First-principles data

Task: estimate the DFT-r2SCAN result for the (010) surface of PtSnO4 (Cmmm).
Answer: work function φ 6.24 eV

Task: estimate the DFT-r2SCAN result for a (100)-oriented orthorhombic Y₃Co₃Ga₈ surface (Immm, No. 71).
Answer: work function φ 4.14 eV

Task: estimate the DFT-r2SCAN result for the (010) surface of TiV2Cr (Immm).
Answer: work function φ 4.44 eV

Task: estimate the r2SCAN+rVV10 result for a (104̄)-oriented monoclinic CoPt₃Bi₈ surface (P2/m, No. 10) (spin polarization neglected).
Answer: work function φ 4.39 eV

Q: What does DFT-r2SCAN give for a (211)-oriented B2 MgAg surface?
A: The work function φ is 3.69 eV.

Task: estimate the DFT-r2SCAN result for a (0001)-oriented Nb₂CAs MAX phase surface.
Answer: work function φ 5.43 eV

Task: estimate the DFT-r2SCAN result for a (110)-oriented monoclinic Hf₂Zr₂C₃ surface (C2/c, No. 15).
Answer: work function φ 3.53 eV

Task: estimate the DFT-r2SCAN result for a (100)-oriented cubic Ta₃Al surface (Pm3̄n, No. 223).
Answer: work function φ 4.00 eV

Q: What does DFT-PBEsol give for a (210)-oriented triclinic Cu₆Zn₂Ge surface (P1̄, No. 2)?
A: The work function φ is 4.83 eV.

Task: estimate the DFT-r2SCAN result for a (112̄)-oriented monoclinic Ti₄V₃ surface (P2₁/m, No. 11).
Answer: work function φ 3.86 eV

Q: What does r2SCAN+rVV10 give for a (202̄1)-oriented trigonal NaCu₂Te₂ surface (P3̄m1, No. 164)?
A: The work function φ is 4.51 eV.

Q: What does DFT-r2SCAN give for the (10-10) surface of MnFeAl (P63/mmc)?
A: The work function φ is 3.63 eV.

Task: estimate the DFT-r2SCAN result for the (116) surface of Ca2La2In2N (I4/mmm).
Answer: work function φ 2.53 eV

Q: What does DFT-r2SCAN give for the (10-12) surface of Sc3SeS2 (P63/mmc)?
A: The work function φ is 2.97 eV.

Q: What does r2SCAN+rVV10 give for the (131) surface of V5Cr (Cmmm)?
A: The work function φ is 4.83 eV.

Task: estimate the r2SCAN+rVV10 result for the (107) surface of Hf2Hg (I4/mmm).
Answer: work function φ 4.05 eV

Q: What does DFT-r2SCAN give for a (011̄5)-oriented rhombohedral Sc₂Ni₃Be surface (R3̄m, No. 166) (spin polarization neglected)?
A: The work function φ is 3.61 eV.

Q: What does DFT-r2SCAN give for the (110) surface of RePO5 (C2/c)?
A: The work function φ is 7.00 eV.

Task: estimate the DFT-r2SCAN result for a (001)-oriented tetragonal Mg₂NiIn₈ surface (P4/mmm, No. 123) (spin polarization neglected).
Answer: work function φ 4.06 eV

Task: estimate the DFT-r2SCAN result for a (103)-oriented orthorhombic HfTi₂C₃ surface (Immm, No. 71).
Answer: work function φ 4.39 eV

When IrSi (Pnma) is measured, the work function is 5.08 eV (photoemission in UHV).
Task: estimate the DFT-r2SCAN result for a (100)-oriented cubic IrSi surface (P2₁3, No. 198).
Answer: work function φ 4.68 eV

Q: What does DFT-r2SCAN give for a (211)-oriented cubic NiAl₂ surface (Fm3̄m, No. 225) (spin polarization neglected)?
A: The work function φ is 4.20 eV.

Task: estimate the DFT-r2SCAN result for a (112̄0)-oriented hexagonal CaLaZn₁₀ surface (P6/mmm, No. 191).
Answer: work function φ 3.90 eV

Q: What does DFT-r2SCAN give for the (131) surface of Zr5NbC6 (C2/m)?
A: The work function φ is 3.70 eV.

Task: estimate the DFT-PBEsol result for the (103) surface of YNi2Ga5 (Immm) (no spin).
Answer: work function φ 4.34 eV

Q: What does DFT-r2SCAN give for a (011̄1)-oriented trigonal V₂N surface (P3̄m1, No. 164)?
A: The work function φ is 4.07 eV.

Q: What does DFT-r2SCAN give for a (201)-oriented orthorhombic Pr₄As₃Se surface (Cmmm, No. 65)?
A: The work function φ is 3.20 eV.

Q: What does DFT-r2SCAN give for a (114)-oriented tetragonal Li₃Pd₄Sb surface (I4/mmm, No. 139)?
A: The work function φ is 4.00 eV.

Q: What does DFT-r2SCAN give for a (151)-oriented orthorhombic LiMg₃Zn surface (Cmcm, No. 63)?
A: The work function φ is 3.90 eV.

Q: What does DFT-r2SCAN give for the (210) surface of V2P (Pnma)?
A: The work function φ is 4.44 eV.

Q: What does DFT-r2SCAN give for the (31-2) surface of Mn6AlSi (C2/m)?
A: The work function φ is 4.43 eV.

As measured, TiN (Fm-3m) has a work function of 4.7 eV.
Task: estimate the DFT-r2SCAN result for a (100)-oriented TiN surface.
Answer: work function φ 2.74 eV